Computed values

1. wurtzite CdS (P63mc), at 1.5 GPa: DD-r2SCANH computed energy gap 2.62 eV [lab value: CdS (wurtzite, P63mc) at ambient pressure: band gap 2.41 eV (direct)]
2. OF₂ (I4₁/amd), under 2 GPa pressure: PET-OMat-S+D3(BJ) (machine-learned potential) (remark: without LO-TO splitting) ω_max(Γ) 950 cm^-1
3. ordered AlP₀.₈Sb₀.₂ (R3m): GFN1-xTB (tight binding) atomic volume 22.0 Å^3/atom
4. ordered Zn₀.₅Cd₀.₅S₀.₅Se₀.₅ (Cm), biaxially strained by -1% in the (001) plane: BLYP+D3(BJ) atomic volume 24.0 Å^3/atom
5. BiTe₂ (C2/m): r2SCAN+D3(BJ) mean distance d_avg of the 5 nearest atoms from the Bi site 3.112 Å
6. Ag₂ZnO₂ (Ibam): GW (G₀W₀@r2SCAN) computed minimum direct band gap 1.776 eV
7. D022 TaAl₃: TM atomic volume 15.5 Å^3/atom [lab value: volume 15.75 Å³/atom (293 K, diffraction)]
8. ordered In₀.₂₅Al₀.₇₅As₀.₅Sb₀.₅ (R3m), biaxially strained by +3% in the (0001) plane: PBEsol E_strain 17.53 meV/atom, average in-plane stress (tensile positive) 3.286 GPa
9. TiPt₂S₅Se (P3m1): rVV10 atomic volume 20.0 Å^3/atom
10. CaRh₂Zn₂B (P4/mmm): HISS atomic volume 15.8 Å^3/atom
11. MgZnSe2 (Pmn21), on the lattice of MgCdSe2: B3PW91 computed minimum direct band gap 2.318 eV
12. MoZnAl2 (I-4m2): PET-OMat-S (machine-learned potential) lowest q = 0 optical phonon frequency ν_opt (minus sign if imaginary) 141.9 cm^-1
13. Sr2PtAl (R3m), +1% uniaxial strain along [11-20]: HSE06 atomic volume 34.4 Å^3/atom
14. Hg₃Zn₃Se₄Te₂ (Cm): PBEsol atomic volume 27.3 Å^3/atom
15. BaPdZn3 (I4mm): PBEsol N(E) within ~0.2 eV of EF 0.501 states/eV per atom, unscreened plasma energy averaged over polarisation directions 5.241 eV, in-plane Drude plasma frequency 5.719 eV, Drude ħω_p (c-axis component) 4.122 eV, orientation-averaged ρλ product 12.20 10⁻¹⁶ Ω m², in-plane ρλ product 10.52 10⁻¹⁶ Ω m²
16. InAl₅ (Pmmm): LDA (remark: doubtful) N(E) within ~0.2 eV of EF 0.388 states/eV per atom